Computed values

intermetallic Cu₂TaCo₃ in Cm, no. 8 by WC => computed VBM–CBM gap 0.0 eV
zinc monoxide (ZnO) in R3̄m, no. 166, using the NiO cell parameters by MACE-MPA-0 (machine-learned potential) => G_VRH 81.05 GPa, VRH-averaged elastic modulus E 218.5 GPa, elastic constant C11 335.4 GPa, elastic constant C12 192.1 GPa, elastic constant C44 88.00 GPa, Poisson's ratio (Voigt–Reuss–Hill average) 0.348 [observed: unstrained ZnO (P63mc): Young's modulus 120 GPa (303 K); unstrained ZnO (zincite, P63mc): shear modulus 46.3 GPa (single crystal, 298 K, constant electric field), Poisson's ratio 0.357]
ordered Si₀.₅Ge₀.₅ in P3m1, no. 156, -1.5% (112̄0) biaxial strain by MACE-MPA-0 (machine-learned potential) => volume per atom 21 Å3/atom
zincblende cadmium monosulfide by PBEsol => heat of formation -0.6 eV/atom [observed: formation enthalpy -147.6 kJ/mol (powder, 298 K, oxide melt drop solution calorimetry)]